Simulation summary

* WSeTe [Cm]: rVV10 unit cell dimension a 28.29 angstrom, b-axis length 3.472 angstrom, lattice constant c 6.005 angstrom, ρ 8.989 g cm⁻³, mean NN distance 2.639 angstrom, conventional-cell β 102.0 degrees
* Pb4S3Se [R-3m], +4.5% shear strain between [1-100] and [0001]: DFT (PBE) E$_{strain}$ 7.119 meV atom⁻¹, shear stress σ$_{s}$ 1.794 GPa
* Cs2TlNiF6 [Fm-3m], at 5 GPa: RPBE net spin moment 0.13 μB/atom
* Pb$_{2}$ZrTiO$_{6}$ [R3m]: DFT (PBEsol) orientationally averaged effective hole mass (harmonic average) 0.615 mₑ
* Ga$_{4}$P$_{3}$Sb [R3m], with the lattice vectors of In$_{4}$P$_{3}$Sb: DFT (PBEsol) (remark: without LO-TO splitting) highest phonon wavenumber at q = 0 (without LO–TO splitting) 275 cm-1
* CoCuSn2 [Pmn21]: WC density of states within about 0.2 eV of the Fermi energy 0.504 states/eV per atom
* KLaSiS4 [P21/m], -1.5% uniaxial strain along [100], other dimensions held: DFT (PBEsol) E$_{strain}$ 1.020 meV atom⁻¹, stress along the uniaxial loading direction (positive for tension) -0.778 GPa
* tetragonal WSi2 [I4/mmm], -2.25% uniaxial strain along [100]: PET-OMAD-S (machine-learned potential) (remark: without LO-TO splitting) highest phonon wavenumber at q = 0 (without LO–TO splitting) 424 cm-1 [observed: WSi2 (I4/mmm): highest zone-centre phonon 450 cm⁻¹ (film, Raman scattering)]
* GaAlAs$_{2}$ [P3m1]: PBE+D3(BJ) calculated smallest direct gap 0.980 eV
* φ-AgIn$_{2}$ [I4/mcm], +1.6% equibiaxial strain in (001): DFT (PBEsol) (remark: doubtful: the k-mesh, or the interpolation on it, may be too coarse) density of states within about 0.2 eV of the Fermi energy 0.420 states/eV per atom
* SiPb [P6$_{3}$mc]: r2SCAN meta-GGA (remark: doubtful: it includes the strain energy of another functional's geometry) formation energy per atom 0.43 eV per atom
* In$_{3}$Al$_{2}$BN$_{6}$ [P31m], [0001] axis strained uniaxially by +1%: DFT (PBE) (remark: without LO-TO splitting) highest phonon wavenumber at q = 0 (without LO–TO splitting) 867 cm-1
* Y2Sc3N5 [C2/m], +1.5% biaxial strain in the (001) plane: DFT (PBE) unit cell dimension a 11.13 angstrom, b-axis length 3.347 angstrom, lattice constant c 8.084 angstrom, ρ 4.873 g cm⁻³, mean NN distance 2.281 angstrom, minimum first-shell coordination distance d$_{min}$ of Sc 2.251 angstrom
* NbSSe, two-dimensional (2D) nanosheet: MACE-MPA-0 (machine-learned potential) minimum optical phonon frequency ω$_{min}$ at the Γ point (imaginary modes negative) 136.5 cm-1
* Ti$_{2}$NbMo$_{3}$ [Cmmm], +2.4% equibiaxial strain in (001): DFT (PBEsol) density of states within about 0.2 eV of the Fermi energy 0.999 states/eV per atom, E$_{strain}$ 13.02 meV atom⁻¹, avg. in-plane stress (+ = tension) 5.793 GPa
* Pb2V2O7 [Fd-3m]: DFT (PBE) ρ 7.524 g cm⁻³, mean NN distance 2.015 angstrom, unit cell dimension a 10.35 angstrom, average distance from the V site to its 6 nearest neighbors 1.930 angstrom [observed: Pb2V2O7 (chervetite, P21/c): density 6.38 g/cm³ (calculated from X-ray cell)]
* GaAlN2 [P3m1], +3% biaxial strain in the (0001) plane: WC calculated smallest direct gap 2.415 eV
* GeSiN2O [P21], +1.5% biaxial strain in the (100) plane: DFT (PBEsol) conduction-band effective mass 0.48 mₑ
* ZnHgCl4 [P-4m2]: HSE06@PBE calculated smallest direct gap 3.571 eV
* SnSi$_{3}$ [P$\bar{4}$m2]: revPBE (remark: without LO-TO splitting) highest phonon wavenumber at q = 0 (without LO–TO splitting) 436 cm-1
* NbTe$_{4}$ [P4/mcc]: B3LYP calculated E$_{g}$ 0.00 eV [observed: band gap 0 eV (metallic, no gap)]
* baddeleyite (ZrO$_{2}$), -1.5% equibiaxial strain in (010): DFT-LDA calculated smallest direct gap 3.845 eV [observed: unstrained ZrO2 (monoclinic, P21/c): smallest direct gap 5.3 eV (electron energy loss spectroscopy)]
* InS, two-dimensional (2D) nanosheet: DFT (PBEsol) mean NN distance 2.517 angstrom, thickness between the outermost atoms 5.153 angstrom, unit cell dimension a 3.844 angstrom, average distance from the S site to its 3 nearest neighbors 2.517 angstrom
* HfO$_{2}$ [P4$_{2}$/nmc], P = 5 GPa: DFT (PBE) (remark: doubtful) total (electronic + ionic) dielectric constant 68.2 [observed: HfO2 (phase not stated) at ambient pressure: static permittivity 25 (298 K)]
* Bi$_{3}$SbTe$_{6}$, two-dimensional (2D) nanosheet: DFT (PBEsol) unit cell dimension a 4.314 angstrom, b-axis length 7.493 angstrom, mean NN distance 3.043 angstrom, thickness between the outermost atoms 7.489 angstrom
* Ba$_{2}$LaTaO$_{6}$ [P4/mmm]: SevenNet-l3i5 (machine-learned potential) average volume per atom 16.9 Å3/atom
* ZnHgSeTe [R3m], -4.5% equibiaxial strain in (10$\bar{1}$0): DFT (PBE) E$_{strain}$ 25.45 meV atom⁻¹, avg. in-plane stress (+ = tension) -2.957 GPa
* HfZrB2 [Pmc21]: DFT (PBEsol) ρ 9.331 g cm⁻³, mean NN distance 2.188 angstrom, unit cell dimension a 3.216 angstrom, b-axis length 4.947 angstrom, lattice constant c 6.518 angstrom, average distance from the Zr site to its 6 nearest neighbors 2.523 angstrom
* hcp Sc [P63/mmc], at 1.5 GPa: r2SCAN meta-GGA calculated E$_{g}$ 0.00 eV [observed: Sc (P63/mmc) at ambient pressure: band gap 0 eV (a metal, no gap)]
* Sc$_{2}$Te$_{3}$, two-dimensional (2D) nanosheet: SevenNet-l3i5 (machine-learned potential) (remark: without LO-TO splitting) highest phonon wavenumber at q = 0 (without LO–TO splitting) 229 cm-1
* La$_{2}$ScAlO$_{6}$ [C2/m], -1.5% equibiaxial strain in (100): r2SCAN meta-GGA E$_{strain}$ 6.722 meV atom⁻¹, avg. in-plane stress (+ = tension) -5.793 GPa
* Tl$_{2}$ClI, two-dimensional (2D) nanosheet, +3% in-plane biaxial strain: DFT (PBE) (remark: without LO-TO splitting) highest phonon wavenumber at q = 0 (without LO–TO splitting) 148 cm-1